Calculated properties

At the the study of doping limits (r2SCAN, against HSE06's band edges) level, monoclinic Na₄ZnO₃ in C2/m, #12 shows a p-type doping limit relative to the valence band maximum of 1.24 eV and an E_CBM − E_pin for n-type doping of -0.13 eV.
According to r2SCAN+rVV10, the (112̄0) surface of trigonal SrHgP₂S₆ in P312, #149 (atoms: as cut) has a semi-local DFT ionization potential (IP) of 6.38 eV and an electron affinity at the semilocal level of 4.60 eV.
At the DFT-PBE level, ThAu2 in P6/mmm shows a formation enthalpy of -0.74 eV/atom.
According to r2SCAN+rVV10, hexagonal AcS in P6₃/mmc, #194 has a net magnetic moment μ of 0.00 μ_B/atom.
At the DFT (r2SCAN) level, Si: silicon with 1 N and 2 Si added, structure b1c97a shows an energy change from the start of -0.18 eV.
At the VASP (PBE, rigid bands) level, Cl/Si₃/H at 1.5% tensile strain and an electron density of 1.6×10¹³ cm⁻² shows a Stark shift ΔE_g of 23 meV and a capacitance-equivalent thickness t_CET of 1.58 nm.
At the r2SCAN+rVV10 (on a learned potential's structures, which DFT didn't relax again where its forces were small, with any size correction from that potential's own relaxations) level, cubic Ag₂HgBr₄ in Fd3̄m, #227 (ion: Ag, by: vacancy, directions: 3) shows a 3D Ag vacancy migration barrier of 0.18 eV.
At the DFT code (r2SCAN) level, AlN grown in a hydrogen ambient (10^−1 bar, 1400 °C, anion share 1) with Mg at a doping level of 10^16 cm⁻³ and given a post-growth anneal at 800 °C (remark: hydrogen from H2 or its compound with the anion, whichever gives it the lower chemical potential) shows an electron chemical potential at 300 K of 0.282 eV and a supersaturation of the dopant of -2.18 eV.
According to DFT-PBE, KW4P5 in P63/mmc (no spin) has an average volume per atom of 16.6 Å³ per atom.
At the r2SCAN+rVV10 level, orthorhombic K₃SbS₄ shows a net magnetic moment μ of 0.00 μ_B/atom.
At the DFT-PBE level, tetragonal Mo₃P in I4̄2m, #121 shows a net magnetic moment μ of 0.00 μ_B/atom.
At the hybrid DFT (HSE06) level, chalcopyrite MgSiP₂ shows a calculated minimum direct energy gap of 2.00 eV. In the lab, MgSiP2 (I-42d) shows a band gap of 2.34 eV (chalcopyrite, UV-vis-NIR transmittance).
According to r2SCAN+rVV10, Ta2NbCl7 in I4/mmm has an average volume per atom of 24.0 Å³ per atom.
At the HSE with spin-orbit coupling, exact exchange interpolated by composition level, GaInAs2 at −2% strain shows an intervalley separation from Γ to the lowest X or L valley of 0.529 eV.
According to DFT (r2SCAN), cubic BaMo₃B₃ in Pm3̄n, #223 has a formation enthalpy of 0.35 eV/atom.
At the r2SCAN+rVV10 level, BaAuP in P63/mmc shows an average volume per atom of 25.4 Å³ per atom.
At the PET-MAD level, the (011) surface of orthorhombic Mg₂NiBeSi₂ in Pmn2₁, #31 shows a non-dissociative H₂ adsorption energy for structures optimised and evaluated with a machine-learning interatomic potential of -0.08 eV.
According to r2SCAN+rVV10, hexagonal CsSrCu₄Si₂ in P6₃/mmc, #194 has a mass per unit volume of 5.12 g/cc, an energy of cohesion of 3.81 eV/atom and a DOS at E_F of 0.154 per eV per atom.
At the r2SCAN+D4 level, trigonal PtTeS in P31c, #159 shows a mass per unit volume of 8.07 g/cc and an E_hull (compound itself excluded from the hull) of 104 meV per atom.
According to r2SCAN+rVV10, tetragonal NaCuTe in P4/nmm, #129 has a mass per unit volume of 5.37 g/cc, an E_hull (compound itself excluded from the hull) of 30 meV per atom and an energy of cohesion of 3.16 eV/atom.
According to r2SCAN+rVV10, orthorhombic Tm₂TeS₂ in Immm, #71 has a mass per unit volume of 6.20 g/cc and an E_hull (compound itself excluded from the hull) of 3 meV per atom.
At the r2SCAN+rVV10 level, the (110) surface of cubic LaRhSi in P2₁3, #198 shows a work function Φ of 2.73 eV.
At the VASP (PBEsol) level, Cu2O, doped with 10^16 cm⁻³ N, grown at 1100 °C with anion share 1 shows a log10 of the p-type carrier density in 1/cm³ of 20.81, an acceptor transition level relative to the VBM of 0.145 eV and a supersaturation of the dopant of -0.169 eV.
At the G0W0@r2SCAN level, rhombohedral B₆P in R3̄m, #166 shows a lowest direct E_g^QP (G0W0 from r2SCAN) of 3.63 eV and an energy difference between the lowest direct and fundamental quasiparticle gaps (G₀W₀, r²SCAN starting point) of 0.27 eV.
According to PBE spin-spin tensor, NV⁻ in diamond (ε = (+1.25, +1.25, 0)%) has a spin-Hamiltonian parameter D of 2813 MHz.
According to DFT (r2SCAN), trigonal Zr₃Sn₂C₂ in P3̄m1, #164 has a net magnetic moment μ of 0.00 μ_B/atom.
According to hybrid DFT (HSE06), TlSbO3 in P-31c has a calculated energy gap of 3.24 eV.
According to DFT (r2SCAN), the (112) surface of tetragonal TiGeSb in P4/nmm, #129 has a surface formation energy of 1.17 J m⁻².
At the r2SCAN+rVV10 level, the (0001) surface of rhombohedral CsHf₃ZrN₅ in R3m, #160 shows a surface formation energy of 0.23 J m⁻².
According to our DFT code (PBE), +0%-strained GaN with In in channel plane 2, capped by 7 ML of AlN and then NbN (remark: planes in order from the GaN) has a sheet carrier concentration of 19.9 10¹²/cm², a mean height of the potential barrier of 1.61 eV, a minimum nitride-plane buckling of 0.58 Å, a depth of the electron gas of 3.82 Å and a sub-band splitting of 0.820 eV.
According to r2SCAN hyperfine tensor, NV⁻ in 3C-SiC with back C at (−2, −2, 0)% strain has a dipolar hf parameter b (¹³C, C1) of 31.7 MHz.
According to r2SCAN+rVV10, monoclinic Th₂TlC₂Te₂ in P2₁/c, #14 has a mass per unit volume of 8.56 g/cc, an E_hull (compound itself excluded from the hull) of 31 meV per atom, an energy of cohesion of 5.90 eV/atom and a DOS at E_F of 0.15 per eV per atom.